[r²SCAN] Ag-Cd-Al compound Ag5CdAl2 in No. 25: volume per atom = 17 Å3/atom
[PET-MAD-S 1.6 (machine-learned potential)] Zn6S3Se2Te in P3m1: volume per atom = 22 Å3/atom
[DFT-LDA] PbSiGe2 in No. 115, +0.5% biaxial strain parallel to (001): volume per atom = 25 Å3/atom
[CHGNet 0.3.0 (machine-learned potential)] barium scandium niobium oxide (Ba2ScNbO6) in No. 25: volume per atom = 15 Å3/atom
[GGA-PBEsol] lithium nickel oxide (Li2NiO2) in No. 71: volume per atom = 9 Å3/atom; vs observed: volume 9.39 Å³/atom (diffraction)
[GGA-PBE] W-Cu-Al compound W2CuAl5 in No. 123, -0.8% biaxial strain parallel to (110): volume per atom = 15 Å3/atom
[MACE-MPA-0+D3(BJ) (machine-learned potential)] In6Ga2Te3Se5 in Pm, -1% biaxial strain in the (001) plane: volume per atom = 30 Å3/atom
[GGA-PBE] lead niobium oxide (Pb2Nb2O7) in No. 227: volume per atom = 14 Å3/atom
[PET-OMAD-S (machine-learned potential)] lithium niobium bismuth oxide (Li2NbBiO6) in No. 146, R3-ordered, unlike-pair fraction 60%: volume per atom = 12 Å3/atom
[PET-OMAD-S+D3(BJ) (machine-learned potential)] TiZrN2I2 in No. 25: volume per atom = 21 Å3/atom
[GGA-PBE] CsGeI2Br in Pmmm, +1.6% biaxial strain in the (001) plane: volume per atom = 42 Å3/atom
[PET-OMat-S (machine-learned potential)] B4C2Ge in No. 160, P = 3 GPa: volume per atom = 8 Å3/atom
[MACE-MPA-0 (machine-learned potential)] Ru3PtTiSi5 in P4mm: volume per atom = 13 Å3/atom
[GFN1-xTB (tight binding)] niobium tungsten sulfide (NbW3S8) in No. 187, +2.4% biaxial strain parallel to (0001): volume per atom = 18 Å3/atom
[MACE-MPA-0 (machine-learned potential)] β-ZnPd in No. 123, ε_[100] = -2%, uniaxial: volume per atom = 14 Å3/atom; vs observed: unstrained ZnPd (P4/mmm): volume 14.06 Å³/atom (diffraction)
[PET-OMat-S (machine-learned potential)] ordered Co2Ge0.25Si0.75 in No. 6: volume per atom = 11 Å3/atom
[GGA-PBEsol] B1 InN: volume per atom = 12 Å3/atom; vs observed: InN (P63mc): volume 15.39 Å³/atom (diffraction)
[PBE+D3(BJ)] hafnium platinum sulfide (HfPt2S6) in No. 12: volume per atom = 19 Å3/atom
[GGA-PBEsol] hafnium niobium silicide (HfNb3Si4) in No. 6: volume per atom = 16 Å3/atom
[GGA-PBE] cobalt palladium germanide (CoPd3Ge2) in No. 38: volume per atom = 15 Å3/atom
[GGA-PBE] Sc-Zr-V compound ScZr2V in No. 25: volume per atom = 21 Å3/atom
[EAM (force field)] B2 NiAl in Pm-3m, +1.6% biaxial strain in the (111) plane: volume per atom = 12 Å3/atom; vs observed: unstrained NiAl (Pm-3m): volume 11.96 Å³/atom (diffraction)
[GGA-PBEsol] gallium antimonide (GaSb) in No. 63: volume per atom = 23 Å3/atom
[PET-OMat-S (machine-learned potential)] akimotoite (MgSiO3), ε_[0001] = +1%, uniaxial: volume per atom = 9 Å3/atom; vs observed: unstrained MgSiO3 (R-3): volume 8.75 Å³/atom (diffraction)